Simulation summary

[BEEF-vdW] hexagonal MnCo₃ in #187, on the lattice of Co3Pt: electronic density of states near the Fermi level (within about 0.2 eV) = 1.122 states/eV per atom, mean Fermi velocity ⟨v_F⟩ = 2.281 10⁵ m/s, degree of spin polarisation around E_F = -64.61 %, largest local spin magnetic moment μ_spin = 3.302 μB [observed: unstrained Co0.75Mn0.25 (alloy, Fm-3m): ordered moment = 0.6 μB (for Co, average moment)]
[PBEsol] hexagonal GaZnGd in #194: electronic density of states near the Fermi level (within about 0.2 eV) = 0.498 states/eV per atom, degree of spin polarisation around E_F = -15.11 %, largest local spin magnetic moment μ_spin = 6.870 μB